Computed values

## rhombohedral InGaAsBi (#160), neutral As on the Bi site (AsBi), 28-atom cell, from the pure elements
MACE-MPA-0 (machine-learned potential) results
formation energy: -0.47 eV

## sperrylite (platinum diarsenide)
PBEsol results
ΔH_f: -0.54 eV atom⁻¹
experimental value: formation enthalpy -176 kJ/mol (give or take 0.051, at 298 K, from decomposition pressures by torsion effusion)